{"compound": "KLa7Pt2Rh2Te6", "space_group": "P-3m1", "method": "r²SCAN+rVV10", "volume [Å3/atom]": 30.6}
{"compound": "Sc6Ni13Pt3Si7", "space_group": "R3m", "method": "DFT-r2SCAN", "volume [Å3/atom]": 13.3}
{"compound": "Li2ZnF4", "space_group": "Fd-3m", "method": "DFT-r2SCAN", "volume [Å3/atom]": 10.1}
{"compound": "Na2SO3", "space_group": "P-3", "method": "DFT-r2SCAN", "volume [Å3/atom]": 13.0, "lab value": "volume 13.10 Å³/atom (diffraction)"}
{"compound": "Cu3Ni2TaO6", "space_group": "C2/m", "method": "r²SCAN+U", "volume [Å3/atom]": 11.6}
{"compound": "CsSb4O6Cl", "space_group": "P6/mmm", "method": "DFT-r2SCAN", "volume [Å3/atom]": 23.6}
{"compound": "Co3Zn2Ga3", "space_group": "C2/m", "method": "r²SCAN+rVV10", "volume [Å3/atom]": 12.2}
{"compound": "NaScSiO4", "space_group": "Pnma", "method": "DFT-HSE06", "volume [Å3/atom]": 11.7}
{"compound": "LiNi16IrO18", "space_group": "P312", "method": "r²SCAN+U", "volume [Å3/atom]": 9.2}
{"compound": "TiGa2Al2", "space_group": "I4/mmm", "method": "DFT-r2SCAN", "volume [Å3/atom]": 16.1}
{"compound": "CoNi4Be2Bi", "space_group": "P4/nmm", "method": "DFT-r2SCAN", "volume [Å3/atom]": 12.6}
{"compound": "W2Ru5SiB2", "space_group": "P4/mbm", "method": "DFT-r2SCAN", "volume [Å3/atom]": 12.1}
{"compound": "Al4SiO8", "space_group": "P2_1/c", "method": "DFT-r2SCAN", "volume [Å3/atom]": 8.3}
{"compound": "Hf4Ta3Hg2B12", "space_group": "P-3m1", "method": "DFT-r2SCAN", "volume [Å3/atom]": 11.1}
{"compound": "GeIrO4", "space_group": "Cmmm", "method": "DFT-HSE06", "volume [Å3/atom]": 10.0}
{"compound": "MnAl2B", "space_group": "Pmmm", "method": "DFT-r2SCAN", "volume [Å3/atom]": 11.8}
{"compound": "Ba7Ca8Ni(O2)16", "space_group": "P1", "method": "DFT-r2SCAN", "volume [Å3/atom]": 14.8}
{"compound": "MgCdZn3Se5", "space_group": "R3m", "method": "r²SCAN+rVV10", "volume [Å3/atom]": 24.3}
{"compound": "Sc33GeN31", "space_group": "P4mm", "method": "DFT-r2SCAN", "volume [Å3/atom]": 11.8}
{"compound": "Sc2Ga4O9", "space_group": "C2/m", "method": "DFT-HSE06", "volume [Å3/atom]": 11.4}
{"compound": "BaLaPdAu", "space_group": "Pmmn", "method": "r²SCAN+rVV10", "volume [Å3/atom]": 28.8}
{"compound": "BaW6N9", "space_group": "P-62m", "method": "DFT-r2SCAN", "volume [Å3/atom]": 12.9}
{"compound": "Tl2Ge3S4", "space_group": "P-3m1", "method": "r²SCAN+rVV10", "volume [Å3/atom]": 22.6}
{"compound": "CuMg2P2N5", "space_group": "Cmc21", "method": "DFT-r2SCAN", "volume [Å3/atom]": 10.8}
{"compound": "Rh2Ge3Te3", "space_group": "R-3", "method": "DFT-r2SCAN", "volume [Å3/atom]": 22.7}
{"compound": "K3SbH2", "space_group": "P4mm", "method": "r²SCAN+rVV10", "volume [Å3/atom]": 26.4}
{"compound": "BiZr31O64", "space_group": "Cm", "method": "DFT-r2SCAN", "volume [Å3/atom]": 11.4}
{"compound": "Hf6RhGa2", "space_group": "P-62m", "method": "DFT-r2SCAN", "volume [Å3/atom]": 19.6}
{"compound": "La2Pb5Sn3", "space_group": "Cmmm", "method": "DFT-r2SCAN", "volume [Å3/atom]": 30.3}
{"compound": "La2BC", "space_group": "C2/m", "method": "DFT-r2SCAN", "volume [Å3/atom]": 24.2}
{"compound": "KI3", "space_group": "Cmcm", "method": "r²SCAN+rVV10", "volume [Å3/atom]": 43.4}
{"compound": "CoZn2", "space_group": "P-3m1", "method": "DFT-r2SCAN", "volume [Å3/atom]": 12.8}